Computed values

orthorhombic ordered Ba0.5Sr0.5Al2S4 (C222) by TPSSh => calculated band gap 4.81 eV
tetragonal Sr4MgS5 (I4/mmm) by DD-PBE0 => calculated band gap 3.62 eV
Nb2Mn4GeSi (P4/mmm) by PBEsol+SOC => calculated band gap 0.00 eV
orthorhombic Ti2CuAl (Pmmm), under biaxial strain of +3% in the (001) plane, other dimensions fixed by optB88-vdW => calculated band gap 0.00 eV
Ta3Cu5 (P4/mmm), +2.4% biaxial strain in the (001) plane by TASK => calculated band gap 0.00 eV
monoclinic Ca5MgTe5S (Cm), -1.5% (100) biaxial strain by HSE12 => calculated band gap 2.55 eV
tetragonal ordered Cd0.25Zn0.5Hg0.25Se (I-4) by sX-LDA => calculated band gap 1.24 eV
trigonal MgMoF6 (P-31c), +0.8% (0001) biaxial strain by HSE06 => calculated band gap 2.22 eV
trigonal ZrTiWTe6 (P-31m) by r²SCAN+rVV10 => calculated band gap 0.00 eV
Pt10GaPb (Pmmm) by HSE06 => calculated band gap 0.00 eV
tetragonal Pb4MnSe2Te3 (I4mm), under biaxial strain of +2.4% in the (001) plane, other dimensions fixed by HSE06 (remark: not the ground state) => calculated band gap 0.90 eV
C9H8BrNO2 (P-1), at 8 GPa by r²SCANh => calculated band gap 2.08 eV
Ba3SrTa2O9 (P63/m) by DD-r²SCANH => calculated band gap 6.88 eV
Ca2ScO3F (P4/nmm), on the lattice of Sr2ScO3F by DD-r²SCANH => calculated band gap 5.74 eV
Cd5BeS3Te3 (Cm), -2.4% biaxial strain in the (001) plane by HSE06 => calculated band gap 1.60 eV
BaPdS3 (P63/mmc) by GW (G0W0@r²SCAN) => calculated band gap 1.13 eV
FrRbK2Cl4 (P2/m) by DD-RSH-CAM => calculated band gap 8.28 eV
tetragonal ordered Sn0.25Ge0.5Si0.25C (I-4) by HSEsol => calculated band gap 2.30 eV
tetragonal CuSe (cupric selenide) (I4/m), keeping the AuSe lattice by PBEsol => calculated band gap 0.00 eV
tetragonal FeSn2 (iron distannide) (I4/mcm), -1.6% (001) biaxial strain by PBEsol+DMFT => calculated band gap 0.00 eV
AuCl3 (P21/c) by GAM => calculated band gap 1.35 eV
2Ha-tantalum(IV) selenide, ε_[1-100] = +2.4%, uniaxial by r²SCAN => calculated band gap 0.00 eV [lab value: unstrained TaSe2 (P63/mmc): band gap = 0 eV (a metal, no gap)]
Hf6Ga2C (P4/mmm) by PBEsol => calculated band gap 0.00 eV
tetragonal In2GaPSb2 (I-4m2) by LDA => calculated band gap 0.00 eV
Mn2IrRh2PtAl2 (P-4m2) by WC => calculated band gap 0.00 eV
rhombohedral RbRhS2 (R3m) by HSE06 => calculated band gap 2.23 eV
Ba2AlNbO6 (Fm-3m) by HSE06 => calculated band gap 4.56 eV
RbY2TlSe4 (P-6m2) by HSE06 => calculated band gap 2.48 eV
cubic V3Al (Pm-3n), +1.5% (001) biaxial strain by MS2 => calculated band gap 0.00 eV [lab value: unstrained V3Al (A15, Pm-3n): band gap = 0 eV (a metal, no gap)]
monoclinic VNi2Te6 (C2/m) by HSE06+D3(BJ) => calculated band gap 0.00 eV
Li2BaCrO4 (I-42m), spins parallel by MN15-L => calculated band gap 0.91 eV
Ru2Pt7 (P-31m) by HSE06 => calculated band gap 0.00 eV